{"compound": "ScInZn2Rh2O8", "space_group": "C2/m", "method": "vdW-DF2", "atomic volume [A^3/atom]": 12.7}
{"compound": "Mo5Pt", "space_group": "Cmmm", "system": "in the unit cell of V5Pt", "method": "PBEsol", "lowest optical phonon frequency at Γ (imaginary shown as negative) [1/cm]": -89.22}
{"compound": "Ga3AlNAs3", "space_group": "Amm2", "method": "HSE06", "theoretical band gap [eV]": 0.00}
{"compound": "InGaSSe", "space_group": "R3m", "method": "rev-vdW-DF2", "atomic volume [A^3/atom]": 25.5}
{"compound": "MgYAu2Cd2", "space_group": "P-3m1", "system": "(0001) in-plane biaxial strain of +0.5%", "method": "HSE06", "atomic volume [A^3/atom]": 21.5}
{"compound": "CsLaSTe", "space_group": "R3m", "method": "r2SCAN", "εs": 12.4}
{"compound": "TaFe2In", "space_group": "Fm-3m", "method": "MACE-MPA-0 (machine-learned potential)", "lowest optical phonon frequency at Γ (imaginary shown as negative) [1/cm]": 147.0}
{"compound": "MoNiGe", "space_group": "Pnma", "method": "MS-B86bl", "electronic DOS in a window of about ±0.4 eV centered on the Fermi energy [states/eV per atom]": 0.672}
{"compound": "V5Ge", "space_group": "Cmmm", "method": "BLYP", "electronic DOS in a window of about ±0.4 eV centered on the Fermi energy [states/eV per atom]": 1.016}
{"compound": "MgMo4AlC2", "space_group": "P-6m2", "method": "r2SCAN", "ρ_calc [g/cm3]": 6.918, "average distance from each atom to its closest neighbor [Å]": 2.297, "length of lattice vector a [Å]": 3.037, "cell length c [Å]": 13.79, "⟨d⟩ from the Mo site to its 3 NNs [Å]": 2.109}
{"compound": "LuScTe2BrCl", "space_group": "Pmm2", "system": "(001) in-plane biaxial strain of +1.5%", "method": "PET-OMAD-S+D3(BJ) (machine-learned potential)", "energy difference ΔE with respect to the unstrained lattice [meV/atom]": 3.808, "⟨σ∥⟩ (tension positive) [GPa]": 1.384}
{"compound": "TiSnPtS6", "space_group": "P3m1", "method": "mBEEF", "reciprocal of the direction-averaged inverse hole effective mass [m0]": 1.715}
{"compound": "Sr6In2GaSi3", "space_group": "C2", "method": "r2SCAN", "electronic DOS in a window of about ±0.4 eV centered on the Fermi energy [states/eV per atom]": 0.387, "Γ-point frequency of the computational cell's topmost phonon branch [1/cm]": 251.0, "Sr2InSi–Sr2GaSi mixing energy (Amm2 endmembers as reference) [meV/atom]": 3.272}
{"compound": "NbTaSi2C4", "space_group": "P3m1", "method": "r²SCAN+SOC", "atomic volume [A^3/atom]": 12.3}
{"compound": "Lu2Sc3In2N7", "space_group": "R3m", "method": "PBEsol", "Debye temperature (elastic) [K]": 564.1}
{"compound": "fluorite-type lutetium dihydride", "space_group": "Fm-3m", "experimental value": "volume 10.62 Å³/atom (diffraction)", "method": "PBEsol", "atomic volume [A^3/atom]": 10.2}
{"compound": "SrEuAu2P2", "space_group": "Imm2", "method": "PBEsol", "net magnetization [Bohr magnetons per atom]": 1.17}
{"compound": "Ca3ZnO4", "space_group": "Cmmm", "method": "optB88-vdW", "lowest optical phonon frequency at Γ (imaginary shown as negative) [1/cm]": 35.66}
{"compound": "ordered CdSe0.5Te0.5", "space_group": "P-4m2", "method": "r2SCAN", "atomic volume [A^3/atom]": 32.0}
{"compound": "AuInS2", "space_group": "R-3m", "method": "LAK", "remark": "doubtful", "reciprocal of the direction-averaged inverse hole effective mass [m0]": 0.647}
{"compound": "LiMgBO3 (lithium magnesium borate)", "space_group": "P-1", "method": "MACE-MPA-0+D3(BJ) (machine-learned potential)", "remark": "without LO-TO splitting", "top zone-centre optical mode [1/cm]": 1234}
{"compound": "Cd3ZnSe3Te", "space_group": "Pm", "method": "Stillinger-Weber (force field)", "remark": "without LO-TO splitting", "top zone-centre optical mode [1/cm]": 302}
{"compound": "ordered In0.25Ga0.75Sb", "space_group": "R3m", "method": "PET-MAD-S 1.6 (machine-learned potential)", "formation energy [eV atom⁻¹]": -0.22}
{"compound": "HfAu2Al", "space_group": "P63/mmc", "method": "PET-OMat-S (machine-learned potential)", "lowest optical phonon frequency at Γ (imaginary shown as negative) [1/cm]": 50.50}